Computed values

Cu1 Ga1 Se2 [R-3m] by DFT-PBEsol (remark: without LO-TO splitting) => highest-frequency Γ mode without LO–TO splitting 321 cm^-1; vs observed: Cu1 Ga1 Se2 (I-42d): highest zone-centre phonon 257 cm⁻¹ (polarised infrared reflectivity)
purple plague (AuAl<sub>2</sub>) by DFT (r2SCAN) => electron-phonon mass enhancement parameter λ 0.351, conduction-electron mean free path at 300 K 18.36 nm
NaCl-type NaBr by DFT-PBEsol => B<sub>0</sub> 22 GPa; vs observed: bulk modulus 19.9 GPa (rocksalt, 293 K)
Hg2 Na1 [P6/mmm] by PET-OMAD-S (machine-learned potential) => lowest optical phonon frequency at Γ (imaginary shown as negative) 34.65 cm^-1
wurtzite ZnO [P6<sub>3</sub>mc], -1.5% (0001) biaxial strain by DFT (LDA) => calculated lowest direct band-gap energy E<sub>dir</sub> 0.790 eV; vs observed: unstrained ZnO (adamantine, P63mc): band gap 3.3 eV (300 K)
N2 Ta1 V1 [P-6m2] by DFT-PBE => calculated E<sub>gap</sub> 0.00 eV
B3 AlSb by DFT-PBEsol => single-crystal elastic constant C44 37.22 GPa, isotropic Poisson ratio (VRH) 0.270, empirically estimated Vickers hardness 4.405 GPa, longitudinal acoustic velocity (polycrystalline average) 4.675 km/s, aggregate shear-wave velocity V<sub>S</sub> 2.624 km/s, θ<sub>D</sub> from the mean sound velocity 282.5 K; vs observed: C44 41.55 GPa (sphalerite, 300 K, ultrasonic wave propagation), Poisson's ratio 0.268 (isotropic average of measured elastic constants), Knoop hardness 4 GPa, longitudinal speed of sound 4.91 km/s, transverse speed of sound 2.84 km/s, Debye temperature 292 K
CoCuAl3 [P3m1] by MACE-MPA-0 (machine-learned potential) => single-crystal elastic constant C44 77.42 GPa, isotropic Poisson ratio (VRH) 0.253, longitudinal acoustic velocity (polycrystalline average) 7.108 km/s, aggregate shear-wave velocity V<sub>S</sub> 4.090 km/s, θ<sub>D</sub> from the mean sound velocity 559.7 K
Mo1 Ru1 [R-3m] by DFT-PBEsol => crystallographic density D<sub>x</sub> 11.39 g/cm³, average nearest-neighbor distance 2.728 angstrom, a-axis lattice constant 2.728 angstrom, lattice parameter c 13.37 angstrom, average of the 12 shortest interatomic distances from the Mo site 2.729 angstrom
cristobalite-like BPO<sub>4</sub>, at p = 16 GPa by PBEsol on HSE06 bands + SOC => mean mobility of electrons over crystal directions at 300 K 159.9 cm² V⁻¹ s⁻¹, basal-plane electron mobility at 300 K 159.7 cm² V⁻¹ s⁻¹
wurtzite GaN [P6<sub>3</sub>mc], -1% (0001) biaxial strain by SevenNet-0 (machine-learned potential) => strain energy per atom 2.885 meV atom⁻¹, mean in-plane normal stress in the tension-positive convention -3.991 GPa
F6 Li1 P1 [R-3] by DFT-PBE => calculated lowest direct band-gap energy E<sub>dir</sub> 7.414 eV
NaCl-type KBr by DFT-PBEsol => volume per atom 35.2 A^3/atom; vs observed: volume 35.69 Å³/atom (diffraction)
In1 N2 Sc1 [R3m], at p = 10 GPa by vdW-DF-cx => electron effective mass 0.22 mₑ
Nb6 Sb1 Sn1 [Pm-3] by DFT-PBEsol => crystallographic density D<sub>x</sub> 9.177 g/cm³, average nearest-neighbor distance 2.680 angstrom, a-axis lattice constant 5.246 angstrom, mean Sn–neighbor distance (12 nearest neighbors) 2.939 angstrom, mean Sb–neighbor distance (12 nearest neighbors) 2.926 angstrom
Al1 In1 N2 [R-3m] by DFT-PBEsol => calculated lowest direct band-gap energy E<sub>dir</sub> 2.260 eV; vs observed: Al0.5In0.5N (alloy, wurtzite, P63mc): optical gap 2.56 eV (film, sputtered on sapphire, degenerate n-type 10^20-10^21 cm-3, Burstein-Moss shifted)